When FePt (P4/nmm) is calculated with r2SCAN meta-GGA (remark: doubtful: it relaxed to a cell whose proportions differ from the given one's by over 8%; without LO-TO splitting), the highest zone-center phonon is 268 cm⁻¹.
When cubic LiScC (#216) is calculated with PET-OMAD-S+D3(BJ) (machine-learned potential), the bulk modulus is 117 GPa.
We ran PET-OMat-S (machine-learned potential) on monoclinic HgZn₂CdSSe₃ (#8) (-0.75% biaxial strain in the (001) plane) and found that its lowest optical phonon at the zone centre (negative if imaginary) is 26.50 cm⁻¹.
We ran BEEF-vdW on CuAu-type CuInS₂ (+1% biaxial strain in the (001) plane, other dimensions held) (remark: without LO-TO splitting) and found that its highest zone-center phonon is 272 cm⁻¹. When unstrained CuInS2 (I-42d) is measured, the highest zone-centre phonon is 328 cm⁻¹ (infrared spectroscopy).
When tetragonal AuAsO₄ (#82) is calculated with r2SCANh, the calculated smallest direct gap is 3.473 eV.
When cubic Y₃Zr (#221) is calculated with r2SCAN meta-GGA, the phonon-limited resistivity at 300 K is 71.2 μΩ cm.
We ran vdW-DF2 on Ba4Hf3O10 (I4/mmm) (+2.25% shear strain between [100] and [001]) and found that its energy relative to the unstrained cell is 1.624 meV/atom and its shear stress is 1.411 GPa.
When rhombohedral VInO₂ (#166) is calculated with DFT-LDA, the magnetic moment is 0.00 μB per atom.
When hexagonal SrAg₂Al₃ (#191) is calculated with PET-MAD-S 1.6 (machine-learned potential), the volume is 20.4 Å³ per atom.
We ran r2SCAN meta-GGA on Ruddlesden-Popper Ba2SnO4 (I4/mmm) (+2% uniaxial strain along [110], other dimensions held) and found that its static dielectric constant is 18.9.
We ran GGA-PBEsol on tetragonal La₂ZnO₄ (#139) and found that its bulk modulus is 136 GPa.
When monoclinic RbK₂TlBr₄ (#10) is calculated with DFT-LDA, the calculated smallest direct gap is 3.554 eV.
We ran GGA-PBEsol on AcRhH6 (R-3m) (-3% biaxial strain in the (0001) plane) and found that its volume is 9.3 Å³ per atom.
We ran PET-OMat-S (machine-learned potential) on TaFeNiAl (F-43m) and found that its formation energy is -0.38 eV per atom.
We ran GGA-PBEsol on anatase-type ZrO₂ (+2.4% biaxial strain in the (110) plane) and found that its calculated band gap is 3.90 eV. Measurements on unstrained ZrO2 (P21/c) find a band gap of 5.5 eV.
When tetragonal Pd₂Au₂Sn (#139) (on the lattice of Pd2Au2Al) is calculated with r2SCAN meta-GGA, the density of states within about 0.2 eV of the Fermi level is 0.322 states/eV per atom, the Drude plasma energy (mean over directions) is 6.888 eV, the Drude plasma energy (in the basal plane) is 6.909 eV, the Drude plasma energy (along c) is 6.847 eV, the resistivity times mean free path, ρλ (mean over directions) is 10.05 10⁻¹⁶ Ω m² and the resistivity times mean free path, ρλ (in the basal plane) is 9.354 10⁻¹⁶ Ω m².
When Fe2CoGe (P4/mmm) is calculated with HSE06 hybrid DFT (remark: doubtful), the bulk modulus is 144 GPa.
We ran HSE06 hybrid DFT on tetragonal RuO₂ (#136) (-2.25% biaxial strain in the (001) plane) and found that its volume is 9.9 Å³ per atom. Experiment gives unstrained RuO2 (P42/mnm) a volume of 10.45 Å³/atom (diffraction).
We ran OFR2 on B3 BeS (+2% biaxial strain in the (110) plane) and found that its energy relative to the unstrained cell is 7.267 meV/atom and its mean in-plane stress, positive in tension is 4.073 GPa.
When chalcopyrite MgSiP₂ (#122) (+2% uniaxial strain along [110]) is calculated with r2SCAN meta-GGA, the energy relative to the unstrained cell is 2.127 meV/atom and the uniaxial stress, positive in tension is 1.622 GPa.
We ran r2SCAN meta-GGA on AsCrF6 (R-3) and found that its magnetic moment is 0.38 μB per atom.
We ran GGA-PBEsol on tetragonal SrNi₂Si₂N (#139) (+3% uniaxial strain along [100]) and found that its density of states within about 0.2 eV of the Fermi level is 0.332 states/eV per atom, its energy relative to the unstrained cell is 4.543 meV/atom and its uniaxial stress, positive in tension is 3.514 GPa.
We ran r2SCAN meta-GGA on orthorhombic W₂VSi₆ (#69) and found that its formation energy is -0.35 eV per atom.
We ran vdW-DF2 on Sb2S2Te (C2/m) and found that its highest zone-centre vibration of the computed cell is 224.1 cm⁻¹.